Cd₂SeS (space group Cm) | DFT-PBE | volume: 28 Å³ per atom
Ti₂Mo₂CN (space group I4̄m2) | DFT-PBEsol | volume: 12 Å³ per atom
AuIn2 (space group Fm-3m) | DFT-r2SCAN | volume: 24 Å³ per atom [lab value: volume 22.91 Å³/atom (diffraction)]
Hf2CSn MAX phase (space group P63/mmc) | DFT-r2SCAN | volume: 17 Å³ per atom
B1 barium sulphide | DFT (LDA) | volume: 31 Å³ per atom [lab value: volume 32.58 Å³/atom (diffraction)]
HfMoN₂ (space group P6̄m2) | DFT (LDA) | volume: 10 Å³ per atom
rock-salt KBr (space group Fm-3m) | DFT-PBE | volume: 37 Å³ per atom [lab value: volume 35.94 Å³/atom (diffraction)]
In₂GaP₃ (space group I4̄m2) | PET-OMat-S (machine-learned potential) | volume: 24 Å³ per atom